Calculated properties

Formula & Symmetry & Case & Method & Remark & Result & experiment \\
\hline
TaV2B6 & R-3m & - & DFT (PBEsol) & - & calculated density 7.806 g/cc; avg. NN distance r_NN 1.932 Å; lattice parameter along the a axis 5.235 Å; unit-cell edge length c 9.349 Å; avg. distance from Ta to its 12 NNs 2.345 Å; avg. distance from V to its 12 NNs 2.337 Å & - \\
HfNbC2 & P4/mmm & - & DFT (PBEsol) & - & B_0 285 GPa & - \\
IrCuAl & P3m1 & - & DFT (r2SCAN) & - & ρ(300 K) 17.0 μΩ cm & - \\
PbF2 & Fm-3m & at 20 GPa & DFT-LDA & - & volume 13.9 Å³ per atom & PbF2 (Fm-3m) at ambient pressure: volume 17.38 Å³/atom (diffraction) \\
KBa & Pm-3m & - & DFT-LDA & - & average DOS within approximately ±0.4 eV of the Fermi level 1.460 states/eV per atom; ΔH_mix from the Im-3m end members K and Ba 166.4 meV per atom & - \\
ScAlN2 & P4/mmm & - & DFT (PBE) & - & volume 10.2 Å³ per atom & - \\
hexagonal niobium diboride & - & - & DFT (r2SCAN) & - & average DOS within approximately ±0.2 eV of the Fermi level 0.323 states/eV per atom; average Fermi velocity 8.588 10⁵ m/s; direction-averaged Drude plasma frequency 8.633 eV; in-plane Drude plasma frequency 8.504 eV; free-carrier plasma energy in the c direction 8.887 eV; ⟨ρλ⟩ (orientational average) 6.025 10⁻¹⁶ Ω m² & - \\
Cu (copper) & - & P = 4.5 GPa & DFT (PBE) & - & average DOS within approximately ±0.2 eV of the Fermi level 0.293 states/eV per atom; average Fermi velocity 10.98 10⁵ m/s; direction-averaged Drude plasma frequency 9.196 eV; ⟨ρλ⟩ (orientational average) 6.419 10⁻¹⁶ Ω m² & Cu (Fm-3m) at ambient pressure: plasma energy 9.04 eV (unscreened Drude value) \\
AuCu3-type YIn3 & Pm-3m & +0.5% biaxial strain in the (001) plane & PET-OMat-S (machine-learned potential) & without LO-TO splitting & top zone-centre optical mode 153 cm-1 & - \\
InB2N2P & I-4m2 & - & r²SCAN+rVV10 & doubtful: the gap is so narrow that the bands may be inverted & m_e* 0.21 m_e & - \\
zinc-blende Si0.5Ge0.5 & - & - & GFN1-xTB (tight binding) & - & volume 23.1 Å³ per atom & - \\
PtCuAl2 & P2/m & - & DFT (PBEsol) & - & avg. NN distance at the Pt site (12 neighbors) 2.707 Å & - \\